Computed values

[DFT-PBEsol] HfN2V2 (Immm), fixed HfTi2N2 cell: compression modulus = 166 GPa
[PET-MAD-S 1.6+D3(BJ) (machine-learned potential)] C9H8INO2S (P-1), at 3 GPa: mean atomic volume = 10.2 Å3/atom [experiment: C9H8INO2S (P-1) at ambient pressure: volume 12.69 Å³/atom (298 K, diffraction)]
[DFT (r2SCAN)] Ge2U (Cmmm): net magnetization = 0.69 μB/atom [experiment: saturation moment per atom 0.4667 μB (orthorhombic, ferromagnetic)]
[DFT-PBEsol] Co7Ir (P4/mmm): mass density = 11.26 g cm⁻³, average nearest-neighbour interatomic distance = 2.418 Å, unit-cell parameter a = 4.084 Å, unit-cell parameter c = 5.346 Å, mean first-shell distance at the Co site = 2.549 Å
[r2SCAN-L] As3GaIn2 (C2/m): mean density of states in a window of roughly ±0.4 eV centred on EF = 0.310 states/eV per atom
[DFT (LDA)] AgAlSTe (P1), P1 site ordering, fraction of unlike pairs = 58% (remark: doubtful: it includes the strain energy of another functional's geometry): relative energy vs. I212121 ordering = 0.045 meV per atom
[hybrid DFT (HSE06)] beta-Ge3N4, shear strain of +3.6% between the [1-100] and [11-20] directions: calculated bandgap = 3.81 eV
[DFT (LDA)] O4SnTi (Cc) (remark: doubtful): reciprocal of the direction-averaged inverse hole effective mass = 4.383 m_e
[DFT (r2SCAN)] AgF6HoRb2 (I4/m): net magnetization = 0.40 μB/atom
[hybrid DFT (HSE06)] MoCo3 (P-6m2) (remark: doubtful: the run may have ended in a false, metastable or unconverged electronic or spin state): mean density of states in a window of roughly ±0.2 eV centred on EF = 0.379 states/eV per atom, spin polarization around the Fermi energy = -6.83 %
[LAK] SiTa2 (I4/mmm): mean density of states in a window of roughly ±0.2 eV centred on EF = 0.403 states/eV per atom, average vF = 6.252 10⁵ m/s
[MACE-MPA-0 (machine-learned potential)] Ba3S6Ta (C2/m): heat of formation = -1.50 eV atom⁻¹
[DFT-PBEsol] H4MnNS6Sb3 (R3), fixed H4MnAs3NS6 cell: largest local magnetic moment (spin contribution) = 4.143 Bohr magnetons
[DFT (r2SCAN)] GeO3Ti (P4mm): mean atomic volume = 12.6 Å3/atom
[LAK] LiNi5 (P-62m): mean density of states in a window of roughly ±0.2 eV centred on EF = 1.106 states/eV per atom, spin polarization around the Fermi energy = -77.00 %, largest local magnetic moment (spin contribution) = 0.758 Bohr magnetons
[DFT-PBEsol] Hf5In2Rh8Ti (P2/m): calculated bandgap = 0.00 eV
[WC] NiO2Zn (R3m), up-up-down-down spin configuration: net magnetization = 0.00 μB/atom
[DFT (r2SCAN)] Ti4Al3 (P6/mmm), +2% uniaxial strain along [11-20], other dimensions held: mean density of states in a window of roughly ±0.2 eV centred on EF = 0.545 states/eV per atom, strain-induced change in total energy = 5.307 meV per atom, axial stress under uniaxial loading (tensile positive) = 5.098 GPa
[SevenNet-0+D3(BJ) (machine-learned potential)] C2H9N4O4P (Cc): heat of formation = -0.85 eV atom⁻¹
[DFT (LDA)] C2GeMn4Sc2Si (Amm2): calculated bandgap = 0.00 eV
[HSE06+D3(BJ)] Pt2S2Se4Sn (P3m1), under uniaxial strain of +1.5% in the [0001] direction, other dimensions fixed: calculated bandgap = 0.00 eV
[PET-MAD-S 1.6+D3(BJ) (machine-learned potential)] face-centered cubic Rn: mean atomic volume = 66.5 Å3/atom
[PET-OMAD-S (machine-learned potential)] Ga2MgO4 (Pnma), shear strain of +2.25% between the [100] and [010] directions: strain-induced change in total energy = 0.827 meV per atom, shear stress = 1.231 GPa
[DFT-PBEsol] C4H7I2NS2 (Cc): heat of formation = -0.16 eV atom⁻¹